{"formula": "SnZnO2", "sg": "P4mm", "xc": "r2SCAN+rVV10", "atomic volume [Å^3/atom]": 17}
{"formula": "Cd4PbS5", "sg": "R3m, rhombohedral", "xc": "PET-MAD-S 1.6 (machine-learned potential)", "formation energy [eV/atom]": -0.7}
{"formula": "Lu2ScAlO6", "sg": "C2/m", "case": "+3% uniaxial strain along [010]", "xc": "r²SCAN", "remark": "without LO-TO splitting", "highest Γ-point phonon frequency [cm⁻¹]": 710}
{"formula": "AuBiAs", "sg": "P2_13, cubic", "xc": "r2SCAN+SOC", "average DOS within approximately ±0.4 eV of the Fermi level [states/eV per atom]": 0.436}
{"formula": "Pb2Mg5S4Se3", "sg": "R3m, rhombohedral", "case": "lattice fixed to that of Hg2Mg5S4Se3", "xc": "GGA-PBEsol", "calculated band-gap energy [eV]": 1.0}
{"formula": "V12Mo2SiGe", "sg": "Fm-3", "xc": "PET-OMat-S (machine-learned potential)", "formation energy [eV/atom]": -0.2}
{"formula": "C4H11NO2Se", "sg": "Pmn21", "xc": "SevenNet-0+D3(BJ) (machine-learned potential)", "remark": "without LO-TO splitting", "highest Γ-point phonon frequency [cm⁻¹]": 3104}
{"formula": "YNi3Al2", "sg": "Cmmm, orthorhombic", "xc": "r²SCAN", "atomic volume [Å^3/atom]": 15}
{"formula": "InGaAl2N4", "sg": "C2/m, monoclinic", "xc": "TASK", "me* [m_e]": 0.38}
{"formula": "Ru9Co", "sg": "P-6m2, hexagonal", "xc": "PET-OMat-S (machine-learned potential)", "minimum optical phonon frequency ω_min at the Γ point (imaginary modes negative) [cm⁻¹]": 52.24}
{"formula": "Gd3S2F4", "sg": "I4/mmm, tetragonal", "xc": "PET-OMat-S (machine-learned potential)", "atomic volume [Å^3/atom]": 17}
{"formula": "chromium(II) sulfide", "sg": "P6_3/mmc, hexagonal", "measured": "CrS (monoclinic, C2/c): ordered moment 3.4 μB (for Cr, neutron diffraction)", "xc": "GGA-PBEsol", "remark": "not the ground state", "second-order elastic constant C12 [GPa]": 35.13, "second-order elastic constant C13 [GPa]": 65.11, "second-order elastic constant C33 [GPa]": 216.4, "second-order elastic constant C44 [GPa]": 110.5, "largest local spin magnetic moment μ_spin [μB]": 2.290, "ν_VRH": 0.177}
{"formula": "Sn3S4Se2", "case": "two-dimensional crystal, biaxial strain ε∥ = +3%", "xc": "HSE06@PBE", "calculated band-gap energy [eV]": 1.8}
{"formula": "silver orthovanadate", "sg": "P-43m, cubic", "measured": "Ag3VO4 (C2/c): volume 14.55 Å³/atom (153 K, diffraction)", "xc": "GGA-PBEsol", "atomic volume [Å^3/atom]": 15}
{"formula": "Au2In2Sb", "sg": "P3m1, trigonal", "case": "at p = 1 GPa", "xc": "GGA-PBEsol", "average DOS within approximately ±0.2 eV of the Fermi level [states/eV per atom]": 0.397}
{"formula": "RuNiGe2Si2", "sg": "R-3m, rhombohedral", "xc": "GGA-PBEsol", "calculated band-gap energy [eV]": 0.0}
{"formula": "Cu4Cd2Ge2SeSTe6", "sg": "Cm, monoclinic", "case": "ε_biax = -1.5% in the (001) plane", "xc": "N12", "E_strain [meV atom⁻¹]": 3.820, "mean in-plane stress σ∥ (positive = tensile) [GPa]": -1.416}
{"formula": "Nb2RuAg3", "sg": "P6_3/mmc, hexagonal", "xc": "HSE", "minimum optical phonon frequency ω_min at the Γ point (imaginary modes negative) [cm⁻¹]": -92.42}
{"formula": "Cu4Fe3Ni", "sg": "P-4m2, tetragonal", "xc": "GGA-PBEsol", "atomic volume [Å^3/atom]": 11}
{"formula": "V3PbC", "sg": "Cmcm", "case": "at 16 GPa", "xc": "GGA-PBEsol", "average DOS within approximately ±0.2 eV of the Fermi level [states/eV per atom]": 0.703}
{"formula": "strontium chloride", "sg": "R-3m, rhombohedral", "measured": "SrCl2 (Fm-3m): volume 28.30 Å³/atom (diffraction)", "xc": "HSE06+D3", "atomic volume [Å^3/atom]": 31}
{"formula": "CsInTe", "sg": "Cmcm, orthorhombic", "xc": "GGA-PBEsol", "calculated band-gap energy [eV]": 0.0}
{"formula": "Mg2Au2Ga", "sg": "Immm, orthorhombic", "case": "ε_biax = +1% in the (010) plane", "xc": "mBEEF", "average DOS within approximately ±0.2 eV of the Fermi level [states/eV per atom]": 0.280, "E_strain [meV atom⁻¹]": 1.206, "mean in-plane stress σ∥ (positive = tensile) [GPa]": 1.161}
{"formula": "stannous chloride", "sg": "Fm-3m, cubic", "measured": "SnCl2 (Pnma): volume 26.49 Å³/atom (diffraction)", "xc": "vdW-DF-cx", "atomic volume [Å^3/atom]": 27}